Calculated properties

ThNI (space group #129); HSE06 hybrid DFT; ΔEf -1.95 eV/atom
La₂CF (space group #141); r2SCAN meta-GGA; ΔEf -1.59 eV/atom
ScZrTi2Ni2 (space group Pmc21); r2SCAN meta-GGA; ΔEf -0.33 eV/atom
Be(OH)₂ (space group #19); r2SCAN+D3; ΔEf -1.83 eV/atom; vs lab value: formation enthalpy = -902.5 kJ/mol (298 K)
MgTi₂O₃ (space group #166); r2SCAN meta-GGA; ΔEf -2.78 eV/atom
ThAl (space group Cmcm); r2SCAN+rVV10; ΔEf -0.34 eV/atom
Bi₂InSe₄I (space group #160); r2SCAN meta-GGA; ΔEf -0.51 eV/atom
AgTaS₃ (space group #63); vdW-DF3-opt2; ΔEf -0.76 eV/atom
Ca₅As₃H (space group #193); HSE06 hybrid DFT; ΔEf -1.20 eV/atom
YSbI₆ (space group #149); PBE+D3; ΔEf -0.87 eV/atom
LuAlSi (space group #63); r2SCAN meta-GGA; ΔEf -0.63 eV/atom
IO₂F (space group #9); r2SCAN meta-GGA; ΔEf -0.65 eV/atom
ordered Zr₀.₅Ti₀.₅O₂ (space group #30); DFT (PBEsol); ΔEf -3.28 eV/atom; vs lab value: ZrTiO4 (alloy, Pbcn): formation enthalpy = -2024 kJ/mol (298 K, oxide-melt solution calorimetry)
ordered Ba₀.₅Sr₀.₅B₂C₂ (space group #97); r2SCAN meta-GGA; ΔEf -0.32 eV/atom
ZrCrB₄ (space group #65); DFT (PBE); ΔEf -0.72 eV/atom
Re₄Al₁₁ (space group #2); r2SCAN+rVV10; ΔEf -0.35 eV/atom
AuPO4 (space group Ibam); vdW-DF3-opt2; ΔEf -1.36 eV/atom
LuAs₂P₃ (space group #11); r2SCAN meta-GGA; ΔEf -0.55 eV/atom
Li₃TmZn₅ (space group #164); r2SCAN meta-GGA; ΔEf -0.27 eV/atom
RbCu₃Se₂ (space group #164); HSE06 hybrid DFT; ΔEf -0.60 eV/atom
LiAl(SO₄)₂ (space group #12); r2SCAN meta-GGA; ΔEf -2.00 eV/atom
CsK₂P₁₁ (space group #5); r2SCAN+rVV10; ΔEf -0.36 eV/atom
ZnHfN₂ (space group #156); r2SCAN+rVV10; ΔEf -1.23 eV/atom
Hf3HgB4 (space group P-6m2); r2SCAN meta-GGA; ΔEf -0.84 eV/atom